With r²SCANh, we obtain for cubic diamond (C) a high-frequency dielectric constant of 5.66. Experimentally, C (Fd-3m) has an electronic permittivity of 5.7 (diamond, square of refractive index).
Calculations on CaGa2O4 (space group Pna21, orthorhombic) with HSE06+D3 yield a high-frequency dielectric constant of 3.14.
Calculations on bixbyite In2O3 with r²SCAN yield a high-frequency dielectric constant of 4.32. When it is measured, the electronic permittivity is 4.6 (bixbyite).
With r²SCANh, we obtain for zinc-blende AlP (space group F-43m, cubic) a high-frequency dielectric constant of 7.06. Experimentally, it has an electronic permittivity of 7.5 (300 K).
Calculations on α-CsCl (space group Pm-3m) with GGA-PBEsol yield a high-frequency dielectric constant of 2.98. In experiments on CsCl (Pm-3m), the electronic permittivity is 2.6.
Calculations on BiTaO4 (space group Pnna) with r²SCANh yield a high-frequency dielectric constant of 5.05.
With PBEsol+U, we obtain for cubic double perovskite Ba2YbTaO6 (remark: on the crystal relaxed again in that) a high-frequency dielectric constant of 4.76.
With r²SCAN with independent particles and HSE06's gap, we obtain for ZnAl2O4 spinel (geometry optimized with r2SCAN) a high-frequency dielectric constant of 3.02.
Calculations on rock-salt CaSe (space group Fm-3m, cubic) with BLYP yield a high-frequency dielectric constant of 5.39. When it is measured, the electronic permittivity is 5.1 (rock-salt).
Calculations on Ba5Ta4O15 (space group P-3m1, trigonal) with BLYP yield a high-frequency dielectric constant of 4.56.